Calculated properties

r2SCAN meta-GGA gives MgTe (space group Pmmn, orthorhombic) a mean atomic volume of 35.9 Å^3/atom. In the lab, MgTe (P63mc) shows a volume of 32.42 Å³/atom (diffraction). SG4 predicts that C3HfTa2 (space group Immm, orthorhombic) has a mean atomic volume of 11.3 Å^3/atom. HISS gives Ag3Al5 (space group Amm2) a mean atomic volume of 16.6 Å^3/atom. rVV10 gives GaS3Sb3SeTe2 (space group Cm, monoclinic) a mean atomic volume of 28.0 Å^3/atom. PET-OMat-S (machine-learned potential) gives Co4ScZn (space group F-43m, cubic) a mean atomic volume of 13.0 Å^3/atom. DFT (PBEsol) gives trigonal BaSi2 (-2.25% biaxial strain in the (11-20) plane) a mean atomic volume of 23.7 Å^3/atom. In the lab, unstrained BaSi2 (P-3m1) shows a volume of 25.20 Å³/atom (diffraction). HSE06 hybrid DFT gives CdMg3SeTe3 (space group Amm2) a mean atomic volume of 32.2 Å^3/atom. r2SCAN meta-GGA gives MoGaN2 (space group P3m1) a mean atomic volume of 11.6 Å^3/atom. PET-OMAD-S (machine-learned potential) gives Al4SnSb2Te (space group I-42m) a mean atomic volume of 29.5 Å^3/atom. HSE06 hybrid DFT predicts that CaLaCeZn (space group I4/mmm) (remark: doubtful: it relaxed to a cell whose proportions differ from the given one's by over 8%) has a mean atomic volume of 34.0 Å^3/atom. GFN1-xTB (tight binding) predicts that Al5P2As2Sb (space group Imm2) (at 6 GPa) has a mean atomic volume of 20.6 Å^3/atom. LDA+U predicts that PbHfO3 (space group Ima2) has a mean atomic volume of 14.6 Å^3/atom. Experiment gives PbHfO3 (Pbam) a volume of 14.12 Å³/atom (diffraction).